{"formula": "ILuSe", "sg": "No. 59", "xc": "r2SCAN+D4", "average electron effective mass [mₑ]": 0.62}
{"formula": "CN2Pa2", "sg": "No. 164", "xc": "r2SCAN", "calculated smallest direct gap [eV]": 1.13}
{"formula": "antiperovskite Fe3NSn", "sg": "No. 221", "xc": "r2SCAN", "density ρ [g/cc]": 8.32, "decomposition energy ΔEd (compound minus competing phases) [meV atom⁻¹]": 149, "cohesive energy of the solid [eV/atom]": 4.33, "N(EF) [per eV per atom]": 0.58}
{"formula": "KLi2P2Th", "sg": "No. 166", "xc": "r2SCAN", "net spin moment [μB/atom]": 0.0}
{"formula": "LaCo4B4", "sg": "P42/n", "xc": "r2SCAN", "incompressibility [GPa]": 210}
{"formula": "CoS2Tl", "sg": "No. 166", "xc": "r2SCAN", "formation energy per atom [eV/atom]": -0.4}
{"formula": "Na3SBr", "sg": "R3c", "xc": "PBEsol", "density ρ [g/cc]": 2.22}
{"formula": "AgCl4Cs5", "sg": "No. 123", "xc": "r2SCAN", "formation energy per atom [eV/atom]": -1.8}
{"formula": "CaGa2Ni", "sg": "No. 63", "xc": "r2SCAN", "formation energy per atom [eV/atom]": -0.5}
{"formula": "Br6IrTl", "sg": "No. 148", "xc": "HSE06", "calculated energy band gap [eV]": 0.5}
{"formula": "B3Ca5FO9", "sg": "No. 8", "xc": "G₀W₀@r2SCAN", "smallest direct quasiparticle gap from G0W0 on top of r2SCAN [eV]": 7.32, "Eg,dir − Eg (G0W0 on r2SCAN) [eV]": 0.00}
{"formula": "CsGeRh", "sg": "No. 129", "xc": "r2SCAN+rVV10", "calculated energy band gap [eV]": 0.0}
{"formula": "Al5LiNi", "sg": "No. 123", "xc": "PBEsol", "resistivity ρ at 300 K [uOhm cm]": 11}
{"formula": "phenacite-type Li2O4W", "xc": "r2SCAN", "volume per atom [Å^3/atom]": 13, "experimental value": "volume = 13.61 Å³/atom (diffraction)"}
{"formula": "YAg3Zn2", "sg": "P6/mmm", "case": "element: Y", "xc": "PET-MAD, harmonic, on a structure that the potential relaxed and DFT didn't", "lowest Γ-point optical phonon frequency from a machine-learned potential (negative if imaginary) [1/cm]": 15, "MLIP highest zone-center phonon frequency without the non-analytical correction [1/cm]": 224, "lowest phonon frequency at cell-doubling wavevectors from a machine-learning potential (negative if imaginary) [1/cm]": -33, "largest imaginary phonon frequency from a machine-learning potential (given as negative, 0 if none) [1/cm]": -33, "highest phonon frequency from a machine-learned interatomic potential [1/cm]": 248}
{"formula": "AlScTe", "sg": "No. 129", "xc": "r2SCAN+rVV10", "spectral width of the hyperbolic region [eV]": 0.00, "chroma √(a*² + b*²)": 5, "CIE L*": 70, "a* (redness/greenness)": 0.00, "b*": -5, "minimum plasma energy over polarizations [eV]": 3.12}
{"formula": "FLuSe", "sg": "No. 59", "xc": "r2SCAN", "high-frequency dielectric constant": 4.30}
{"formula": "CuIrLa6", "sg": "No. 38", "xc": "r2SCAN", "largest local moment [Bohr magnetons]": 0.15, "magnetization [T]": 0.06, "energy change from FM to the most stable non-FM ordering [meV per magnetic atom]": 14}
{"formula": "Au2Sr", "sg": "No. 74", "xc": "linear response in PBEsol", "λ": 0.24}
{"formula": "SrMnAsF", "sg": "P4/nmm", "xc": "r2SCAN", "average electron effective mass [mₑ]": 2.63}
{"formula": "As4Rh6Th", "sg": "No. 187", "xc": "r2SCAN", "formation energy per atom [eV/atom]": -0.7}
{"formula": "AlPS4", "sg": "I-4", "xc": "the Bethe-Salpeter equation (on r2SCAN's bands)", "BSE binding energy of the lowest singlet exciton [eV]": 0.504, "energy separation from S1 to the first bright excitonic state [meV]": 297, "total oscillator strength of the lowest bright exciton [per nm³]": 0.18, "polarization-maximized oscillator strength of the lowest bright excitonic transition [per nm³]": 0.5, "ΔEST [meV]": 272.2}
{"formula": "B6C3La2Th", "sg": "No. 166", "xc": "r2SCAN+rVV10", "maximum plasma frequency over all directions [eV]": 4.34, "plasma frequency anisotropy (ωp,max − ωp,min) [eV]": 1.13}
{"formula": "N2SrTi", "sg": "No. 129", "xc": "HSE06", "net spin moment [μB/atom]": 0.0}
{"formula": "cubic O3Sc2", "sg": "No. 206", "xc": "r2SCAN", "net spin moment [μB/atom]": 0.0}
{"formula": "BaHg(SCN)4", "sg": "I-4", "xc": "r2SCAN", "density ρ [g/cc]": 3.32, "decomposition energy ΔEd (compound minus competing phases) [meV atom⁻¹]": 246, "cohesive energy of the solid [eV/atom]": 4.73}
{"formula": "GaNaTe4Zn2", "sg": "No. 121", "xc": "r2SCAN+rVV10", "maximum eigenvalue of the hole effective-mass tensor [mₑ]": 0.74, "energy separation to the next band at the valence band maximum [eV]": 0.08, "smallest splitting between the lowest and next conduction bands near the conduction band minimum [eV]": 1.08, "minimum VB1–VB2 splitting over states near the VBM [eV]": 0.02, "energy of the lowest opposite-spin conduction state above the conduction band minimum [eV]": 0.00, "abs(Ev↑ − Ev↓) [eV]": 0.00}
{"formula": "SrMg2As2", "sg": "I4/mmm", "xc": "r2SCAN", "volume per atom [Å^3/atom]": 24}
{"formula": "CrH3Ti", "sg": "No. 129", "xc": "r2SCAN", "density ρ [g/cc]": 4.44, "decomposition energy ΔEd (compound minus competing phases) [meV atom⁻¹]": 39, "cohesive energy of the solid [eV/atom]": 3.33, "N(EF) [per eV per atom]": 0.24}
{"formula": "AsGeS", "sg": "No. 12", "xc": "HSE06", "calculated smallest direct gap [eV]": 0.95}
{"formula": "Be2Br3Cl2Cs", "sg": "No. 5", "xc": "r2SCAN+rVV10", "volume per atom [Å^3/atom]": 27}
{"formula": "AlCdGa6", "sg": "No. 6", "xc": "r2SCAN+rVV10", "volume per atom [Å^3/atom]": 20}